WO2Cl2·H2O in Pmn21; HSE06; calculated VBM–CBM gap: 3.53 eV
SrTl5 intermetallic in Cmmm; PBEsol; ρ: 10.66 g cm⁻³; Fermi-level density of states: 0.41 per eV per atom
AuSbTe in Pc; r²SCAN+D4; calculated VBM–CBM gap: 0.46 eV
cesium iridium rhenium oxide Cs2IrReO8 in I-42m, NSP calculation; r2SCAN; calculated min. direct gap: 0.78 eV
manganese palladium hydride Mn2PdH in I-4m2; r2SCAN (remark: the magnetic order is undecided); maximum local magnetic moment: 3.24 μ_B; net magnetization: 1.98 T; magnitude of the spin polarisation of the Fermi-level density of states: 36 %; energy change from FM to the most stable non-FM ordering: 2 meV per magnetic atom
ε-TaN in P-62m; r2SCAN; average volume per atom: 11.4 Å3/atom; vs experimental value: volume = 11.34 Å³/atom (diffraction)
PaLaN2Se in Amm2, temperature: 300; r²SCAN+rVV10; relative weight of four-phonon processes in the scattering of heat-conducting phonons at 300 K (r2SCAN Boltzmann transport): 5 %; phonon mean free path at 50% cumulative lattice thermal conductivity at 300 K (BTE, r2SCAN): 37.0 nm
KSrCu intermetallic in P-3m1; r2SCAN; electron-phonon resistivity at 300 K: 7.4 μΩ·cm
Ca6Ge2Se3S5 in R3m; a calculation of effective masses (r²SCAN on HSE06's structure, without spin-orbit coupling); hole effective mass in the lightest direction: 0.19 m₀; hole effective mass in the heaviest direction: 0.26 m₀; splitting between the top two valence bands at the VBM: 1.49 eV; smallest vertical gap to the next band up among states near the conduction band edge: 0.37 eV; minimum splitting between the top two valence bands near the VBM: 1.37 eV; maximum electron or hole effective mass over all directions (r2SCAN): 0.31 m₀
BaPt2Bi2 intermetallic in P21/m; r²SCAN+rVV10, for the best-conducting or the mean polarisation (remark: above a zero of ε1 at 2.30 eV that is too damped to count); lowest plasmon energy ħω_p (highest-conductivity or averaged polarization): 11.31 eV
potassium gold telluride KAuTe in Cmcm; HSE06; calculated min. direct gap: 1.79 eV
Mg4HgIn intermetallic in Amm2; PBEsol; electron-phonon resistivity at 300 K: 7.9 μΩ·cm
cesium rubidium oxide CsRbO in F-43m; r²SCAN+rVV10; net magnetization: 0.00 μB per atom
Yb2GaGe2 in P4/mbm; r2SCAN; ρ: 8.81 g cm⁻³; decomposition energy ΔE_d (compound minus competing phases): 44 meV/atom; cohesive energy (E_coh): 3.62 eV/atom; Fermi-level density of states: 0.80 per eV per atom
ScOBr in P4/nmm; r2SCAN; electronic part of the relative permittivity (ε_el): 4.26; lowest optical phonon frequency at Γ: 43 cm-1; highest Γ-point phonon frequency including LO–TO splitting: 650 cm-1; average polar-mode frequency ⟨ω⟩: 53 cm-1
Li2Pd2Sn intermetallic in R-3m, wavelength: 633, thickness: 10; PBE; minimum plasma energy over polarizations: 4.95 eV; reflectance at 633 nm: 72 %; plasmonic quality factor −ε_1/ε_2 at 633 nm: 1.36; lightness in CIE L*a*b* colour space: 83; CIELAB a*: 5; b* color value (+ yellow, − blue): 11
MgS2C2N2 in P21/c; r2SCAN; calculated min. direct gap: 4.03 eV
ThNiSn in F-43m; r2SCAN; average volume per atom: 23.5 Å3/atom; vs experimental value: volume = 23.31 Å³/atom (diffraction)
NaAlPO4F in C2/c; r2SCAN; static dielectric constant κ: 7.1
NiAcGe2Si in I4mm; r2SCAN; r2SCAN resistivity of a square wire of width 8 nm at 300 K: 23.8 μΩ·cm
K2S2O7 in C2/m; r2SCAN; formation enthalpy: -1.73 eV/atom; vs experimental value: K2S2O7 (monoclinic, C2/c): formation enthalpy = -1984.5 kJ/mol (298 K)
calcium nickel zinc silicide CaNiZnSi2 in I4mm; r2SCAN; ρ: 4.46 g cm⁻³; decomposition energy ΔE_d (compound minus competing phases): 121 meV/atom; cohesive energy (E_coh): 3.91 eV/atom; Fermi-level density of states: 0.32 per eV per atom
SnNH2I in Immm; r²SCAN with independent particles and optB86b-vdW's gap, at long wavelengths; zero-frequency birefringence at the independent-particle level: 1.690; long-wavelength refractive index (IPA): 2.74
emplectite (CuBiS2); r²SCAN+D4; net magnetization: 0.00 μB per atom